First-principles data

1. beryllonite (NaBePO4) in P21/c: revPBE lattice parameter a 8.333 Å, length of lattice vector b 8.010 Å, c 16.738 Å, unit-cell angle β 119.75 degrees
2. Sr in Fm-3m, cubic: PBE lattice parameter a 6.027 Å [expt.: a = 6.08 Å (fcc)]
3. BaSrTi2O6 in Fm-3m: r2SCAN lattice parameter a 7.923 Å
4. RbCuZrS3 in Cmcm, orthorhombic: BEEF-vdW lattice parameter a 3.801 Å, length of lattice vector b 14.993 Å, c 9.888 Å [expt.: a = 3.76 Å (single crystal, 293 K, single-crystal X-ray diffraction, on the paper's own axes)]
5. BaLa2In2S7 in Pbam, orthorhombic: r²SCAN+D3 lattice parameter a 11.592 Å, length of lattice vector b 12.414 Å, c 4.072 Å
6. Ni2Mo3O8 in P63mc: revTPSS lattice parameter a 5.728 Å, c 9.948 Å [expt.: a = 5.757, c = 9.88 Å (300 K, powder diffraction)]
7. BaMnF4 in Cmc21: vdW-DF3-opt2 lattice parameter a 4.250 Å, length of lattice vector b 14.993 Å, c 5.923 Å [expt.: a = 4.219, b = 15.098, c = 6.001 Å (245 K, diffraction, on the paper's own axes)]
8. Zn2Mo3O8 in P63mc, hexagonal: vdW-DF2 lattice parameter a 5.933 Å, c 10.172 Å [expt.: a = 5.773, c = 9.912 Å (18 K, diffraction)]
9. clathrate-I Ba4Au3Ge20: revPBE+D3 lattice parameter a 10.799 Å [expt.: a = 10.799 Å (diffraction)]
10. diaoyudaoite (NaAl11O17): PBE0 lattice parameter a 5.590 Å, c 22.567 Å [expt.: a = 5.59, c = 22.53 Å (beta alumina, nominal formula, Na-rich in practice)]
11. hexagonal Laves phase CaMg2: BEEF-vdW lattice parameter a 6.274 Å, c 10.070 Å [expt.: a = 6.225, c = 10.18 Å (hexagonal, X-ray diffraction)]
12. CsMnBr3 in P63/mmc, hexagonal: optB86b-vdW lattice parameter a 7.559 Å, c 6.354 Å [expt.: a = 7.609 Å (CsNiCl3 type)]